YZnGaO4 (space group R3m) / DFT-HSE06 / cell volume per atom: 12.3 Å³ per atom
Ce2Sc2Si2N (space group I4/mmm) / DFT-PBE / cell volume per atom: 20.8 Å³ per atom
KBaBi (space group F-43m) / DFT-r2SCAN / cell volume per atom: 48.9 Å³ per atom
Cr2Ru2C (space group P63/mmc) / DFT-r2SCAN / cell volume per atom: 11.2 Å³ per atom
BaCuNpS3 (space group Cmcm) / DFT-r2SCAN / cell volume per atom: 24.2 Å³ per atom
CaLaMgAg (space group F-43m) / DFT-r2SCAN / cell volume per atom: 28.6 Å³ per atom
V2FeH6 (space group Fm-3m) / DFT-r2SCAN / cell volume per atom: 6.4 Å³ per atom
NbRu2Be (space group Fm-3m) / DFT-r2SCAN / cell volume per atom: 13.5 Å³ per atom
SrFeON (space group I212121) / DFT-r2SCAN / cell volume per atom: 14.7 Å³ per atom
MgTi10H8 (space group I4/mmm) / DFT-PBE / cell volume per atom: 10.8 Å³ per atom
RbYbBr3 (space group Pnma) / DFT-r2SCAN / cell volume per atom: 35.1 Å³ per atom
VBrF (space group R-3m) / r2SCAN+rVV10 / cell volume per atom: 17.8 Å³ per atom
Au2(Se2O5)(SeO3)2 (space group C2/c) / r2SCAN+rVV10 / cell volume per atom: 14.6 Å³ per atom; vs measured: volume 14.73 Å³/atom (diffraction)
CsTl4AlS4 (space group I-4) / r2SCAN+rVV10 / cell volume per atom: 29.7 Å³ per atom
CsCl-type FeBe / DFT-PBE / cell volume per atom: 9.2 Å³ per atom
K4HgP2 (space group R-3m) / DFT-PBE / cell volume per atom: 36.6 Å³ per atom; vs measured: volume 35.78 Å³/atom (diffraction)
SrLaNi2As2 (space group P63/mmc) / DFT-r2SCAN / cell volume per atom: 21.1 Å³ per atom
RhAsS (space group Pca21), no spin / DFT-r2SCAN / cell volume per atom: 16.3 Å³ per atom
NpCo2Si2 (space group I4/mmm) / DFT-PBE / cell volume per atom: 14.6 Å³ per atom
Ga2TeSe4 (space group I4/m) / DFT-r2SCAN / cell volume per atom: 26.9 Å³ per atom
GdInSe2 (space group R-3m) / r2SCAN+rVV10 / cell volume per atom: 28.5 Å³ per atom
Tb3Os (space group P42/n), treated as non-magnetic / DFT-r2SCAN / cell volume per atom: 26.1 Å³ per atom
Pd3Bi (space group Pmmn) / DFT-r2SCAN / cell volume per atom: 17.3 Å³ per atom
CsAgCd2F6 (space group Pmc21) / r2SCAN+rVV10 / cell volume per atom: 16.1 Å³ per atom
Ta2Al3C4 (space group P63/mmc) / DFT-PBE / cell volume per atom: 11.3 Å³ per atom
ditellurium bromide (space group I4/mmm) / rev-vdW-DF2 / cell volume per atom: 40.7 Å³ per atom; vs measured: Te2Br (Pnma): volume 31.98 Å³/atom (diffraction)
BaSbO2(OH)3 (space group P-1) / r2SCAN+rVV10 / cell volume per atom: 11.2 Å³ per atom
Na3Ni11Co3O28 (space group P1), no spin / r2SCAN+rVV10 / cell volume per atom: 11.5 Å³ per atom
Pt2InAl2 (space group P63/mmc) / DFT-r2SCAN / cell volume per atom: 18.4 Å³ per atom
Rb2CuMnO4 (space group I-4) / DFT-PBE / cell volume per atom: 16.8 Å³ per atom
Cs4Ba3Mg10P10 (space group R-3m) / LAK / cell volume per atom: 28.7 Å³ per atom
Co2V3O10 (space group C2) / DFT-r2SCAN / cell volume per atom: 9.3 Å³ per atom